## Pb4Rb2O7 [#2]
r2SCAN results
a-axis lattice thermal conductivity at 300 K (r2SCAN, phonon BTE): 3.00 W/mK
b-axis κ_l at T = 300 K obtained by solving the BTE with the r²SCAN functional: 1.04 W/mK
c-axis κ_lat at 300 K from first-principles Boltzmann transport (r²SCAN): 1.07 W/mK
phonon mean free path at 50% cumulative lattice thermal conductivity at 300 K (BTE, r2SCAN): 24.3 nm
mean κ_lat at 300 K with no phonon–isotope scattering (r2SCAN phonon BTE): 1.68 W/mK
fractional four-phonon contribution to the inverse lifetime of heat-carrying phonons at 300 K from Boltzmann transport theory at the r2SCAN level: 8.7 %

## PdBiSbO6 [#149]
r2SCAN results
a-axis lattice thermal conductivity at 300 K (r2SCAN, phonon BTE): 7.67 W/mK
b-axis κ_l at T = 300 K obtained by solving the BTE with the r²SCAN functional: 7.67 W/mK
c-axis κ_lat at 300 K from first-principles Boltzmann transport (r²SCAN): 5.86 W/mK
phonon mean free path at 50% cumulative lattice thermal conductivity at 300 K (BTE, r2SCAN): 26.9 nm
mean κ_lat at 300 K with no phonon–isotope scattering (r2SCAN phonon BTE): 7.10 W/mK
fractional four-phonon contribution to the inverse lifetime of heat-carrying phonons at 300 K from Boltzmann transport theory at the r2SCAN level: 7.6 %

## Zn6VO16P3 [#1]
r2SCAN results
a-axis lattice thermal conductivity at 300 K (r2SCAN, phonon BTE): 2.61 W/mK
b-axis κ_l at T = 300 K obtained by solving the BTE with the r²SCAN functional: 1.91 W/mK
c-axis κ_lat at 300 K from first-principles Boltzmann transport (r²SCAN): 2.06 W/mK
phonon mean free path at 50% cumulative lattice thermal conductivity at 300 K (BTE, r2SCAN): 41.5 nm
mean κ_lat at 300 K with no phonon–isotope scattering (r2SCAN phonon BTE): 2.18 W/mK
fractional four-phonon contribution to the inverse lifetime of heat-carrying phonons at 300 K from Boltzmann transport theory at the r2SCAN level: 23.5 %

## Bi2BaO4 [#12]
r2SCAN+rVV10 results
a-axis lattice thermal conductivity at 300 K (r2SCAN, phonon BTE): 0.93 W/mK
b-axis κ_l at T = 300 K obtained by solving the BTE with the r²SCAN functional: 5.04 W/mK
c-axis κ_lat at 300 K from first-principles Boltzmann transport (r²SCAN): 1.31 W/mK
phonon mean free path at 50% cumulative lattice thermal conductivity at 300 K (BTE, r2SCAN): 10.1 nm
mean κ_lat at 300 K with no phonon–isotope scattering (r2SCAN phonon BTE): 2.43 W/mK
fractional four-phonon contribution to the inverse lifetime of heat-carrying phonons at 300 K from Boltzmann transport theory at the r2SCAN level: 9.0 %

## Na2CsAsO4 [#121]
r2SCAN+rVV10 results
a-axis lattice thermal conductivity at 300 K (r2SCAN, phonon BTE): 1.83 W/mK
b-axis κ_l at T = 300 K obtained by solving the BTE with the r²SCAN functional: 1.83 W/mK
c-axis κ_lat at 300 K from first-principles Boltzmann transport (r²SCAN): 1.49 W/mK
phonon mean free path at 50% cumulative lattice thermal conductivity at 300 K (BTE, r2SCAN): 8.0 nm
mean κ_lat at 300 K with no phonon–isotope scattering (r2SCAN phonon BTE): 1.71 W/mK
fractional four-phonon contribution to the inverse lifetime of heat-carrying phonons at 300 K from Boltzmann transport theory at the r2SCAN level: 15.0 %

## cubic potassium trifluorozincate
r2SCAN results
a-axis lattice thermal conductivity at 300 K (r2SCAN, phonon BTE): 3.32 W/mK
b-axis κ_l at T = 300 K obtained by solving the BTE with the r²SCAN functional: 3.32 W/mK
c-axis κ_lat at 300 K from first-principles Boltzmann transport (r²SCAN): 3.32 W/mK
phonon mean free path at 50% cumulative lattice thermal conductivity at 300 K (BTE, r2SCAN): 3.4 nm
mean κ_lat at 300 K with no phonon–isotope scattering (r2SCAN phonon BTE): 3.34 W/mK
fractional four-phonon contribution to the inverse lifetime of heat-carrying phonons at 300 K from Boltzmann transport theory at the r2SCAN level: 25.2 %
expt.: thermal conductivity = 5.5 W/(m K) (295 K)

## SnTe2 [P-3m1]
r2SCAN+rVV10 results
remark: without scattering by electrons; metallic, and in good metals electrons carry most of the heat; the lattice part leaves out scattering by electrons, so may be too high
a-axis lattice thermal conductivity at 300 K (r2SCAN, phonon BTE): 3.36 W/mK
b-axis κ_l at T = 300 K obtained by solving the BTE with the r²SCAN functional: 3.36 W/mK
c-axis κ_lat at 300 K from first-principles Boltzmann transport (r²SCAN): 0.72 W/mK
mean κ_lat at 300 K with no phonon–isotope scattering (r2SCAN phonon BTE): 2.50 W/mK
maximum directional lattice thermal conductivity at 300 K from the Boltzmann transport equation with r2SCAN: 3.36 W/mK

## SnSrTeO6 [#149]
r2SCAN results
a-axis lattice thermal conductivity at 300 K (r2SCAN, phonon BTE): 9.95 W/mK
b-axis κ_l at T = 300 K obtained by solving the BTE with the r²SCAN functional: 9.95 W/mK
c-axis κ_lat at 300 K from first-principles Boltzmann transport (r²SCAN): 4.34 W/mK
phonon mean free path at 50% cumulative lattice thermal conductivity at 300 K (BTE, r2SCAN): 36.4 nm
mean κ_lat at 300 K with no phonon–isotope scattering (r2SCAN phonon BTE): 8.21 W/mK
fractional four-phonon contribution to the inverse lifetime of heat-carrying phonons at 300 K from Boltzmann transport theory at the r2SCAN level: 5.1 %

## AlCa3N3 [#14]
r2SCAN results
a-axis lattice thermal conductivity at 300 K (r2SCAN, phonon BTE): 3.32 W/mK
b-axis κ_l at T = 300 K obtained by solving the BTE with the r²SCAN functional: 3.23 W/mK
c-axis κ_lat at 300 K from first-principles Boltzmann transport (r²SCAN): 3.43 W/mK
phonon mean free path at 50% cumulative lattice thermal conductivity at 300 K (BTE, r2SCAN): 19.3 nm
mean κ_lat at 300 K with no phonon–isotope scattering (r2SCAN phonon BTE): 3.33 W/mK
fractional four-phonon contribution to the inverse lifetime of heat-carrying phonons at 300 K from Boltzmann transport theory at the r2SCAN level: 9.2 %

## ZnCu2GeTe3S [#8]
r2SCAN results
remark: without scattering by electrons
a-axis lattice thermal conductivity at 300 K (r2SCAN, phonon BTE): 6.89 W/mK
b-axis κ_l at T = 300 K obtained by solving the BTE with the r²SCAN functional: 7.06 W/mK
c-axis κ_lat at 300 K from first-principles Boltzmann transport (r²SCAN): 6.33 W/mK
mean κ_lat at 300 K with no phonon–isotope scattering (r2SCAN phonon BTE): 6.78 W/mK
maximum directional lattice thermal conductivity at 300 K from the Boltzmann transport equation with r2SCAN: 7.06 W/mK

## VCa2O3 [#164]
r2SCAN results
remark: without scattering by spins
a-axis lattice thermal conductivity at 300 K (r2SCAN, phonon BTE): 25.40 W/mK
b-axis κ_l at T = 300 K obtained by solving the BTE with the r²SCAN functional: 25.40 W/mK
c-axis κ_lat at 300 K from first-principles Boltzmann transport (r²SCAN): 23.20 W/mK
mean κ_lat at 300 K with no phonon–isotope scattering (r2SCAN phonon BTE): 25.40 W/mK
maximum directional lattice thermal conductivity at 300 K from the Boltzmann transport equation with r2SCAN: 25.40 W/mK

## In8Ba8O19 [#8]
r2SCAN results
a-axis lattice thermal conductivity at 300 K (r2SCAN, phonon BTE): 1.96 W/mK
b-axis κ_l at T = 300 K obtained by solving the BTE with the r²SCAN functional: 1.70 W/mK
c-axis κ_lat at 300 K from first-principles Boltzmann transport (r²SCAN): 2.07 W/mK
phonon mean free path at 50% cumulative lattice thermal conductivity at 300 K (BTE, r2SCAN): 36.8 nm
mean κ_lat at 300 K with no phonon–isotope scattering (r2SCAN phonon BTE): 1.91 W/mK
fractional four-phonon contribution to the inverse lifetime of heat-carrying phonons at 300 K from Boltzmann transport theory at the r2SCAN level: 8.8 %

## CdMgGe2P4 [#82]
r2SCAN results
a-axis lattice thermal conductivity at 300 K (r2SCAN, phonon BTE): 13.74 W/mK
b-axis κ_l at T = 300 K obtained by solving the BTE with the r²SCAN functional: 13.74 W/mK
c-axis κ_lat at 300 K from first-principles Boltzmann transport (r²SCAN): 13.06 W/mK
phonon mean free path at 50% cumulative lattice thermal conductivity at 300 K (BTE, r2SCAN): 290.8 nm
mean κ_lat at 300 K with no phonon–isotope scattering (r2SCAN phonon BTE): 14.16 W/mK
fractional four-phonon contribution to the inverse lifetime of heat-carrying phonons at 300 K from Boltzmann transport theory at the r2SCAN level: 9.2 %

## AgAsO2 [#5]
r2SCAN results
a-axis lattice thermal conductivity at 300 K (r2SCAN, phonon BTE): 1.18 W/mK
b-axis κ_l at T = 300 K obtained by solving the BTE with the r²SCAN functional: 1.34 W/mK
c-axis κ_lat at 300 K from first-principles Boltzmann transport (r²SCAN): 1.35 W/mK
phonon mean free path at 50% cumulative lattice thermal conductivity at 300 K (BTE, r2SCAN): 15.2 nm
mean κ_lat at 300 K with no phonon–isotope scattering (r2SCAN phonon BTE): 1.29 W/mK
fractional four-phonon contribution to the inverse lifetime of heat-carrying phonons at 300 K from Boltzmann transport theory at the r2SCAN level: 21.1 %

## ikunolite (Bi4S3)
r2SCAN+rVV10 results
remark: without scattering by electrons; metallic, and in good metals electrons carry most of the heat; the lattice part leaves out scattering by electrons, so may be too high
a-axis lattice thermal conductivity at 300 K (r2SCAN, phonon BTE): 2.10 W/mK
b-axis κ_l at T = 300 K obtained by solving the BTE with the r²SCAN functional: 2.10 W/mK
c-axis κ_lat at 300 K from first-principles Boltzmann transport (r²SCAN): 0.53 W/mK
mean κ_lat at 300 K with no phonon–isotope scattering (r2SCAN phonon BTE): 1.58 W/mK
maximum directional lattice thermal conductivity at 300 K from the Boltzmann transport equation with r2SCAN: 2.10 W/mK

## TaZn2N3 [#36]
r2SCAN results
a-axis lattice thermal conductivity at 300 K (r2SCAN, phonon BTE): 21.49 W/mK
b-axis κ_l at T = 300 K obtained by solving the BTE with the r²SCAN functional: 22.03 W/mK
c-axis κ_lat at 300 K from first-principles Boltzmann transport (r²SCAN): 25.07 W/mK
phonon mean free path at 50% cumulative lattice thermal conductivity at 300 K (BTE, r2SCAN): 122.8 nm
mean κ_lat at 300 K with no phonon–isotope scattering (r2SCAN phonon BTE): 23.90 W/mK
fractional four-phonon contribution to the inverse lifetime of heat-carrying phonons at 300 K from Boltzmann transport theory at the r2SCAN level: 6.9 %